Calculated properties

| Compound | Space group | Case | Method | Remark | Result | measured |
|---|---|---|---|---|---|---|
| aqueous-phase reaction between Si(OH)<sub>3</sub>(OCH<sub>3</sub>) and H<sub>3</sub>PO<sub>4</sub> giving Si(OH)<sub>3</sub>(OP(O)(OH)<sub>2</sub>) and CH<sub>3</sub>OH | - | undissociated molecules at 1 mol/L in pure water, no explicit solvent | ωB97M-V/C-PCM//B3LYP-D4 | checked against only a few measurements | Gibbs free energy of reaction at 25 °C -3.7 kJ mol⁻¹ | - |
| amorphous indium gallium zinc oxide with an atomic ratio of In:Ga:Zn = 1:3:6 | - | O atom (bonded to 3 Zn; 2.97 Å from the defect) at an O vacancy with one H 4.0 Å away (charge -1; as H on metal; the missing O was bonded to 2 Ga and 2 Zn; the metals nearest to the vacant site are Ga at 1.3 Å, Zn at 1.8 Å, Zn at 2.0 Å, Zn at 3.1 Å and Ga at 3.6 Å) | r2SCAN | such values missed their lab check; a learned potential made the glass; metals trap two of the electrons, and in HSE06 such forms are almost never as stable as charge +1; includes a lasting rearrangement of the glass | oxygen-17 quadrupolar coupling C_Q 4.26 MHz; asymmetry η<sub>Q</sub> of the quadrupole coupling tensor 0.47 | - |
| gaseous LaH(iPr)2 | - | name: hydridodiisopropyllanthanum | G0W0@ωB97X-D3(BJ)//ωB97X-D3(BJ) | not checked against measurements | binding energy of occupied level 13, counted from the highest, with levels of like energy grouped 23.3 eV; binding energy of occupied level 14, counted from the highest, with levels of like energy grouped 24.0 eV; binding energy of occupied level 15, counted from the highest, with levels of like energy grouped 25.0 eV; binding energy of occupied level 16, counted from the highest, with levels of like energy grouped 25.7 eV | - |
| amorphous oxide of In and Zn in the atomic ratio 2:1 | - | O atom (bonded to 2 In and 1 Zn; 3.14 Å from the defect) at an O vacancy (charge +2; the missing O was bonded to 3 In; nearest metals In at 2.4 Å, In at 2.5 Å, Zn at 2.8 Å, In at 3.2 Å and In at 3.4 Å) | HSE06 on r2SCAN geometries | such values missed their lab check; a learned potential made the glass | oxygen-17 quadrupolar coupling C_Q 4.01 MHz | - |
| (0001) face of beta-Si<sub>3</sub>N<sub>4</sub> carrying 6.0 NH<sub>2</sub> sites and 6.0 NH sites per nm² | - | band of the symmetric C-H stretch of CH2 bonded to two C (one mode per cell) at the reacting site after the step N-H* + Ru(EtCp)(dmpd) → N-Ru(EtCp)* + Hdmpd (dmpd = 2,4-dimethylpentadienyl), 1.5 nm² cell | r2SCAN+rVV10 | such values missed their lab check in r2SCAN+rVV10; the product may have lower forms | harmonic vibrational frequency 2978 cm⁻¹; anharmonic frequency (Morse estimate) 2847 cm⁻¹; vibrational wavenumber in the harmonic approximation with hydrogen exchanged for deuterium 2170 cm⁻¹ | - |
| surface reaction SiHCl(ads) → SiCl(ads) + H(ads) on Co/Si-terminated CoSi(100) with 13.7 Si adatoms per nm² | - | 1.17 nm² cell | harmonic transition-state theory on optB88-vdW//rev-vdW-DF2 | the same calculation in rev-vdW-DF2 missed its lab check on clean surfaces' barriers; the surface itself rearranges | log10 of the forward rate coefficient in s⁻¹ at 200 °C 7.9; log10 of the forward rate coefficient in s⁻¹ at 300 °C 8.8; log10 of the forward rate coefficient in s⁻¹ at 400 °C 9.5; 300 °C reverse rate constant per site at unit coverages, log10(k/s⁻¹) 4.4 | - |
| amorphous indium gallium zinc oxide with an atomic ratio of In:Ga:Zn = 3:1:1 | - | In atom (bonded to 4 O; to 5 O without the defect; 2.57 Å from the defect) at an O vacancy holding one H (charge +1; as H on metal; the missing O was bonded to 4 In; nearest metals In at 2.1 Å, In at 2.2 Å, In at 2.6 Å, In at 2.6 Å and In at 3.7 Å) | HSE06 on r2SCAN geometries | such values missed their lab check, which had only other elements; a learned potential made the glass | ¹¹⁵In nuclear quadrupole coupling constant (C_Q) 292 MHz | - |
| Rh(110) surface | Fm-3m, No. 225 | unreconstructed | RPBE on rescaled PBEsol geometries | not checked against measurements | WF 4.40 eV | work function 4.8 eV ((110) face) |
| a-HfO<sub>2</sub> (6.7 OH/nm²) | - | reaction O-AlCl2* + H2O → O-AlCl(OH)* + HCl (co-reactant's ligand exchange; following O-H* + AlCl3 → O-AlCl2* + HCl; the grafted Al is bonded to one O and one OH of the surface), 1.19 nm² cell | transition-state theory on r2SCAN+rVV10 | this method missed its lab check on barriers; a lower path may exist; one patch of a glass that a learned potential made; the barrier may be largely the molecule's release from another site; the products lie above the transition state | log10 of the barrier-crossing rate in s⁻¹ per vacant site from the gas phase at 200 °C and 1 Torr -0.5; log10 of the barrier-crossing rate in s⁻¹ per vacant site from the gas phase at 300 °C and 1 Torr -0.1; log10 of the barrier-crossing rate in s⁻¹ per vacant site from the gas phase at 400 °C and 1 Torr 0.3; log10 of the rate constant (s⁻¹) for reaction from the adsorbed state at 100 °C -2.5; log10 of the rate constant (s⁻¹) for reaction from the adsorbed state at 200 °C 0.9; log10 of the rate constant (s⁻¹) for reaction from the adsorbed state at 300 °C 3.1 | - |
| amorphous oxide of In and Ga in the atomic ratio 1:1 | - | In atom (bonded to 5 O; 3.75 Å from the defect) at an O vacancy holding two H (charge +2; as one H on metal and a hydroxyl; the missing O was bonded to 2 In and 1 Ga; nearest metals Ga at 1.8 Å, In at 2.3 Å, In at 2.9 Å, In at 3.7 Å and Ga at 3.7 Å) | LAK on r2SCAN geometries | such values missed their lab check, which had only other elements; a learned potential made the glass | ¹¹⁵In nuclear quadrupole coupling constant (C_Q) 138 MHz | - |
| wet-etch step in which aqueous HF<sub>2</sub>⁻ with NH<sub>4</sub>⁺ cleaves the Ge-Ge bond of Ge(OH)<sub>3</sub>-GeH<sub>3</sub> (cluster model of Ge) | - | 3 further explicit waters, etchant at 1 mol/L, its parts already together, associative path | B3LYP-D4/C-PCM | this method missed its lab check; ωB97M-V's barriers for Ge and SiGe are far above those from measured etch rates | ΔG at 25 °C from the lower to the upper of the two points defining the ωB97M-V barrier 152.3 kJ mol⁻¹ | - |
| B<sub>2</sub>Zr | P6/mmm, No. 191 | Ga<sub>i</sub> migration | r2SCAN | - | m_Ga, lowest-energy state 0 μB; ΔV<sub>rel</sub> (ground state) 23.6 Å^3; d<sub>min</sub>(Ga-B) in the lowest-energy configuration 2.04 Å; d<sub>min</sub>(Ga-Zr) in the lowest-energy configuration 2.63 Å | - |